First-principles data

compound & symmetry & system & method & result & experiment \\
\hline
CoSO4 & Cmcm & spins alternating (001) planes & DFT (PBEsol) & theoretical VBM–CBM gap 0.53 eV & - \\
LiRuIn2 & Fm-3m & +4.5% biaxial strain in the (110) plane & DFT (LDA) & V/N 17.1 Å^3/atom & unstrained LiRuIn2 (Fm-3m): volume = 16.69 Å³/atom (diffraction) \\